In experiments on MgAg (Pm-3m), the volume is 16.85 Å³/atom (diffraction). B2 MgAg (Pm-3m) was studied in DFT (PBEsol), where its volume equals 18 Å³/atom.
Experiment gives ZnO (P63mc) a volume of 11.90 Å³/atom (293 K, diffraction). Within WC, wurtzite ZnO (P63mc) is found to have a volume of 12 Å³/atom.